DFT results

CdI2-type SiS2 by HSE12 => calculated widest gap in the density of states around E_F 2.514 eV, calculated ε(lowest unoccupied) − ε(highest occupied) 2.514 eV
strontium yttrium oxide SrY2O4 in Fd-3m, #227, In replacing Y (InY), sublattice concentration 1/8 by r2SCANh => calculated widest gap in the density of states around E_F 4.612 eV, calculated ε(lowest unoccupied) − ε(highest occupied) 4.612 eV [measured: undoped SrY2O4 (Pnma): band gap = 6.1 eV (vacuum-ultraviolet reflectance)]